{"formula": "CdZnSeTe", "sg": "R3m", "case": "+1.2% biaxial strain parallel to (10-10)", "xc": "PBE", "remark": "without LO-TO splitting", "maximum zone-center phonon frequency (no LO-TO splitting) [cm-1]": 167}
{"formula": "CuF", "sg": "P63mc", "xc": "PBE", "remark": "without LO-TO splitting", "maximum zone-center phonon frequency (no LO-TO splitting) [cm-1]": 421}
{"formula": "CuPt-ordered GaP0.5As0.5", "xc": "GFN1-xTB (tight binding)", "remark": "without LO-TO splitting", "maximum zone-center phonon frequency (no LO-TO splitting) [cm-1]": 303}
{"formula": "rock-salt CdSe", "xc": "r2SCAN+rVV10", "remark": "without LO-TO splitting", "maximum zone-center phonon frequency (no LO-TO splitting) [cm-1]": 99, "expt.": "CdSe (wurtzite, P63mc): zone-centre TO phonon = 170 cm⁻¹ (E1)"}
{"formula": "ordered ZnSe0.5Te0.5", "sg": "R3m", "case": "-3% biaxial strain parallel to (0001)", "xc": "Stillinger-Weber (force field)", "remark": "without LO-TO splitting", "maximum zone-center phonon frequency (no LO-TO splitting) [cm-1]": 325}
{"formula": "AgCuS", "sg": "Cmcm", "case": "+3% biaxial strain parallel to (001)", "xc": "PBE", "remark": "without LO-TO splitting", "maximum zone-center phonon frequency (no LO-TO splitting) [cm-1]": 309}
{"formula": "SnSi2O6", "sg": "C2", "xc": "PBEsol", "remark": "without LO-TO splitting", "maximum zone-center phonon frequency (no LO-TO splitting) [cm-1]": 1060}
{"formula": "NaScO2", "sg": "I41/amd", "xc": "PBEsol", "remark": "without LO-TO splitting", "maximum zone-center phonon frequency (no LO-TO splitting) [cm-1]": 481}
{"formula": "Ba2TiNbO6", "sg": "P4/mmm", "case": "at 7.5 gigapascals", "xc": "PBEsol", "remark": "without LO-TO splitting", "maximum zone-center phonon frequency (no LO-TO splitting) [cm-1]": 651}
{"formula": "CaBi2O4", "sg": "R3m", "xc": "PBE", "remark": "without LO-TO splitting", "maximum zone-center phonon frequency (no LO-TO splitting) [cm-1]": 499}
{"formula": "YGaN2", "sg": "R-3m", "case": "constrained to the YInN2 lattice", "xc": "PBEsol", "remark": "without LO-TO splitting", "maximum zone-center phonon frequency (no LO-TO splitting) [cm-1]": 496}
{"formula": "ordered In0.75Ga0.25Se", "sg": "P3m1", "xc": "MACE-MPA-0+D3(BJ) (machine-learned potential)", "remark": "without LO-TO splitting", "maximum zone-center phonon frequency (no LO-TO splitting) [cm-1]": 253}
{"formula": "Na6O2BrI", "sg": "P4/mmm", "xc": "SevenNet-0 (machine-learned potential)", "remark": "without LO-TO splitting", "maximum zone-center phonon frequency (no LO-TO splitting) [cm-1]": 365}
{"formula": "Ge3Si3N8", "sg": "P-6", "case": "+2% biaxial strain in the (0001) plane, other dimensions held", "xc": "PET-OMAD-S (machine-learned potential)", "remark": "without LO-TO splitting", "maximum zone-center phonon frequency (no LO-TO splitting) [cm-1]": 921}
{"formula": "KYF4", "sg": "R-3m", "case": "[0001], [1-100] shear strain component = +1.5%", "xc": "SevenNet-0 (machine-learned potential)", "remark": "without LO-TO splitting", "maximum zone-center phonon frequency (no LO-TO splitting) [cm-1]": 427}
{"formula": "Sc2AlGaN4", "sg": "Cm", "xc": "PBEsol", "remark": "without LO-TO splitting", "maximum zone-center phonon frequency (no LO-TO splitting) [cm-1]": 685}
{"formula": "NbRuCoAl", "sg": "P4mm", "case": "-2.4% biaxial strain in the (001) plane", "xc": "PBEsol", "remark": "without LO-TO splitting", "maximum zone-center phonon frequency (no LO-TO splitting) [cm-1]": 367}
{"formula": "Al6P4AsSb", "sg": "Cm", "xc": "SevenNet-0 (machine-learned potential)", "remark": "without LO-TO splitting", "maximum zone-center phonon frequency (no LO-TO splitting) [cm-1]": 415}
{"formula": "fluorite-type PtAl2", "xc": "PBEsol", "remark": "without LO-TO splitting", "maximum zone-center phonon frequency (no LO-TO splitting) [cm-1]": 299}
{"formula": "rhombohedral Sb", "sg": "R-3m", "case": "uniaxially strained by -0.75% along [1-100]", "xc": "r²SCAN", "remark": "without LO-TO splitting", "maximum zone-center phonon frequency (no LO-TO splitting) [cm-1]": 158, "expt.": "unstrained Sb (rhombohedral beta-phase (grey arsenic type), R-3m): highest zone-centre phonon = 149.2 cm⁻¹ (Raman spectroscopy)"}
{"formula": "NaBaGaF6", "sg": "P312", "xc": "PET-MAD-S 1.6 (machine-learned potential)", "remark": "without LO-TO splitting", "maximum zone-center phonon frequency (no LO-TO splitting) [cm-1]": 531}
{"formula": "CuScO2", "sg": "P63/mmc", "case": "constrained to the CuGaO2 lattice", "xc": "PET-OMat-S (machine-learned potential)", "remark": "without LO-TO splitting", "maximum zone-center phonon frequency (no LO-TO splitting) [cm-1]": 800}
{"formula": "ordered InP0.25As0.75", "sg": "P-43m", "xc": "LDA", "remark": "without LO-TO splitting", "maximum zone-center phonon frequency (no LO-TO splitting) [cm-1]": 304}
{"formula": "TiSiTe", "case": "nanosheet, constrained to the ZrSiTe lattice", "xc": "r²SCAN", "remark": "without LO-TO splitting", "maximum zone-center phonon frequency (no LO-TO splitting) [cm-1]": 347}
{"formula": "zinc-blende GaAs", "sg": "F-43m", "case": "-3% biaxial strain in the (001) plane", "xc": "GFN1-xTB (tight binding)", "remark": "without LO-TO splitting", "maximum zone-center phonon frequency (no LO-TO splitting) [cm-1]": 226, "expt.": "unstrained GaAs (F-43m): highest zone-centre phonon = 269.1 cm⁻¹ (polycrystal, 295 K, micro-Raman)"}
{"formula": "Pr2MnTiO6", "sg": "Fm-3m", "xc": "PET-OMat-S (machine-learned potential)", "remark": "not the ground state; without LO-TO splitting", "maximum zone-center phonon frequency (no LO-TO splitting) [cm-1]": 801}
{"formula": "SnGe", "sg": "F-43m", "xc": "PBE", "remark": "without LO-TO splitting", "maximum zone-center phonon frequency (no LO-TO splitting) [cm-1]": 220}
{"formula": "RuCoSi2", "sg": "P21", "xc": "SevenNet-l3i5 (machine-learned potential)", "remark": "without LO-TO splitting", "maximum zone-center phonon frequency (no LO-TO splitting) [cm-1]": 398}
{"formula": "CsTlBr2", "sg": "P-3m1", "xc": "PBE", "remark": "without LO-TO splitting", "maximum zone-center phonon frequency (no LO-TO splitting) [cm-1]": 87}
{"formula": "FeCoNi2", "sg": "F-43m", "xc": "SevenNet-0 (machine-learned potential)", "remark": "without LO-TO splitting", "maximum zone-center phonon frequency (no LO-TO splitting) [cm-1]": 260}
{"formula": "ordered Sn0.25Si0.75C", "sg": "P-43m", "case": "uniaxially strained by -1% along [111]", "xc": "PBEsol", "remark": "without LO-TO splitting", "maximum zone-center phonon frequency (no LO-TO splitting) [cm-1]": 788}
{"formula": "Pb2ZrNbO6", "sg": "P4mm", "xc": "SevenNet-l3i5 (machine-learned potential)", "remark": "without LO-TO splitting", "maximum zone-center phonon frequency (no LO-TO splitting) [cm-1]": 633}